Task: estimate the r2SCAN result for AgC2GaNb4 (P-6m2, no. 187).
Answer: mean atomic volume 14.8 A^3/atom

Q: What does r2SCAN give for BaP2Pd4 (P42/mnm, no. 136)?
A: The mean atomic volume is 17.7 A^3/atom.

Task: estimate the r²SCAN+rVV10 result for KRhH2Cl8 (P-1).
Answer: mean atomic volume 21.6 A^3/atom

Q: What does r2SCAN give for NiRh2Sn4 (R-3m, no. 166)?
A: The mean atomic volume is 19.5 A^3/atom.

Task: estimate the r2SCAN result for InPt2Ti (Pmmn, no. 59).
Answer: mean atomic volume 16.4 A^3/atom

Q: What does r2SCAN give for F9Na2PbRb3 (P-3m1, no. 164)?
A: The mean atomic volume is 17.2 A^3/atom.

Task: estimate the r2SCAN result for Ba3Sr3Mg2 (Immm).
Answer: mean atomic volume 50.5 A^3/atom

Task: estimate the r²SCAN+rVV10 result for As4Cl7Hg6Ti (Pa-3, no. 205).
Answer: mean atomic volume 24.6 A^3/atom

Q: What does r2SCAN give for Ba2Sr2In3 (R-3m)?
A: The mean atomic volume is 40.8 A^3/atom.

Q: What does r2SCAN give for P2S6Zr (P42/m, no. 84)?
A: The mean atomic volume is 24.5 A^3/atom.

Q: What does r2SCAN give for bcc Al?
A: The mean atomic volume is 16.2 A^3/atom.
In experiments on Al (Fm-3m), the volume is 16.60 Å³/atom (diffraction).

Q: What does r²SCAN+rVV10 give for Co(IO3)2·4H2O (P21/c, no. 14)?
A: The mean atomic volume is 10.3 A^3/atom.
Measurements on it find a volume of 10.94 Å³/atom (diffraction).

Q: What does r²SCAN+rVV10 give for C6H4ClN3O5 (P21/c, no. 14)?
A: The mean atomic volume is 11.1 A^3/atom.
Experiment gives it a volume of 12.00 Å³/atom (293 K, diffraction).

Q: What does r2SCAN give for Ti4Mo2Si5 (Ibam)?
A: The mean atomic volume is 14.5 A^3/atom.

Task: estimate the r²SCAN+U result for FeO6SbSn (P-31c, no. 163).
Answer: mean atomic volume 11.4 A^3/atom

Q: What does r²SCAN+rVV10 give for Ca2Se3Sn (Immm, no. 71)?
A: The mean atomic volume is 26.4 A^3/atom.

Q: What does r2SCAN give for Gd2O12W3 (Pbcn, no. 60)?
A: The mean atomic volume is 21.8 A^3/atom.

Task: estimate the r2SCAN result for PtRhZn (Cm, no. 8).
Answer: mean atomic volume 14.2 A^3/atom

Q: What does r2SCAN give for Ag4HfZn5 (P4/mmm, no. 123)?
A: The mean atomic volume is 15.9 A^3/atom.

Q: What does r2SCAN give for P4Y3Zr (Cmmm, no. 65)?
A: The mean atomic volume is 21.6 A^3/atom.

Task: estimate the r2SCAN result for V4Ru5Zn (P4/mmm).
Answer: mean atomic volume 13.4 A^3/atom

Task: estimate the r2SCAN result for AgAu2Ba6Pd (R3, no. 146).
Answer: mean atomic volume 43.8 A^3/atom

Task: estimate the r²SCAN+rVV10 result for C7H13N13O5 (P-1).
Answer: mean atomic volume 9.3 A^3/atom

Task: estimate the r2SCAN result for Ti2NbIn (P4/mmm).
Answer: mean atomic volume 18.3 A^3/atom